| compound | space group | case | functional | remark | computed minimum direct band gap [eV] | measured |
|---|---|---|---|---|---|---|
| Hg5S2Se2Te(100) surface | I-4m2, No. 119 | film thickness 4.3 Å | HSE06 | - | 1.592 | - |
| Cd5S3SeTe | Imm2 | (010) surface, 8.5 Å film | BEEF-vdW | - | 1.066 | - |
| ordered In0.75Ga0.25Se | Cm, No. 8 | nanosheet, layer number N = 1 | HSE06+D3(BJ) | - | 2.469 | - |
| MgZnSSe(10-10) surface | P63mc, No. 186 | film thickness 6.9 Å | HLE16 | - | 3.131 | - |
| AgCuAl2Se4(100) surface | I-42m, No. 121 | film thickness 8.4 Å | r2SCAN+D3(BJ) | - | 1.006 | - |
| Al2O3(100) surface | Cmc21, No. 36 | film thickness 9.7 Å | HSE06 | - | 4.042 | bulk Al2O3 (α, R-3c): band gap = 8.8 eV (direct) |
| SnO2(001) surface | Pnma, No. 62 | film thickness 11.3 Å | HSE06 | - | 3.300 | bulk SnO2 (P42/mnm): band gap = 3.47 eV (298 K) |
| SrTe3 | P-421m | (100) surface, 7.8 Å film | r2SCAN | - | 1.102 | - |
| Rb2AgCoCl6(10-10) surface | P-3m1, No. 164 | film thickness 11.8 Å | r2SCAN | - | 1.186 | - |
| Al2SiSe(110) surface | I-42d, No. 122 | film thickness 8.0 Å | HSE03 | - | 1.332 | - |
| FrZnBi | - | (11-20) film, about 9 Å thick, with P for the outermost Bi | HSE06 | - | 1.514 | - |
| Bi2Sb4S4Te5 | Cm, No. 8 | nanosheet, layer number N = 1 | HSE12+SOC | - | 0.796 | - |
| RuPS | P21/c, No. 14 | - | HSE06 | - | 1.932 | - |
| Pb2SBr2 | Cmcm, No. 63 | nanosheet, N = 2 layers | HSE06 | - | 2.771 | - |
| MgHg2SSe2 | Cmc21 | - | HSE12s | - | 1.349 | - |
| Cs2Tl3Cl5(010) surface | C2/m, No. 12 | film thickness 9.1 Å | HSEsol | - | 4.518 | - |
| rhombohedral BaBiO3(11-20) surface | - | film thickness 12.4 Å | HSEsol | - | 2.364 | - |
| 2H-CdI2 | - | nanosheet, N = 4 layers | PBE0@PBE | - | 4.147 | CdI2 (P63mc): smallest direct gap = 3.8 eV (at an unstated temperature, by optical reflectivity, on a single crystal) |
| Au2BrI | P42cm | sheet, 1 layer | r2SCAN+D3(BJ) | - | 2.341 | - |
| RbAu2PSe4(100) surface | I222, No. 23 | film thickness 12.8 Å | HISS | - | 2.862 | - |
| MgCu2SiSe4(100) surface | I-42m, No. 121 | film thickness 8.5 Å | HSE06 | doubtful: the cells may differ in a second way, such as a distortion that only some of them made, so their differences needn't come from the stated change | 1.861 | - |
| Zr2N2O(100) surface | I4/mmm, No. 139 | film thickness 8.0 Å | r2SCAN+rVV10 | - | 3.033 | - |
| MgHfN2(10-10) surface | R-3m, No. 166 | film thickness 3.7 Å | HSE03 | - | 1.522 | - |
| MgCd2STe2(11-20) surface | P3m1, No. 156 | film thickness 4.4 Å | LDA | - | 2.468 | - |
| Ga2NAs(11-20) surface | R3m, No. 160 | film thickness 5.4 Å | r2SCAN+rVV10 | - | 0.895 | - |
| Pb2CdS3(001) surface | Cmcm, No. 63 | film thickness 5.8 Å | HSE06 | - | 2.551 | - |
| RbKNaSb | F-43m | (110) surface, 5.8 Å film | HSE06 | - | 0.525 | - |
| Y2CF2 | - | (11-20)-cut slab, roughly 7 angstroms thick, using the ordered phase's crystallographic axes, outermost yttrium atoms replaced by bismuth | PBEsol | - | 0.842 | - |
| KTaO3 | R-3, No. 148 | - | HSE06 | - | 6.339 | KTaO3 (Pm-3m): smallest direct gap = 4.15 eV (295 K, spectroscopic ellipsometry) |
| Ba2BiNbO6 | C2/m, No. 12 | - | r2SCAN | - | 2.426 | Ba2BiNbO6 (double perovskite, R-3): smallest direct gap = 3.24 eV (film, UV-vis transmission and reflection) |
| KTlSe2(100) surface | I4/mcm, No. 140 | film thickness 12.0 Å | TASK | - | 1.880 | - |
| InAlBP3 | P3m1 | (11-20) surface, 9.3 Å film | HSE06 | - | 1.401 | - |